crystal, symmetry, case, method, remark, result, measured
tetragonal PtHg intermetallic, "P4/mmm, no. 123", -, r²SCANh, -, T_Debye 186 K, "PtHg (tetragonal, P4/mmm): Debye temperature = 206 K (199Hg Mössbauer recoil-free fraction)"
orthorhombic zirconium tin sulfide ZrSnS3, "Pnma, no. 62", -, r²SCAN+D4, the highest of several in any direction, zone-center LO phonon frequency 337 cm^-1, -
antifluorite sodium selenide, -, on the r2SCAN+rVV10 structure, hybrid DFT (HSE06), -, calculated VBM–CBM gap 3.02 eV, -
AlB2-type manganese diboride, -, -, DFT (r2SCAN), -, spin moment of manganese 2.92 Bohr magnetons, "ordered moment = 2.6 μB (powder, for Mn, neutron diffraction)"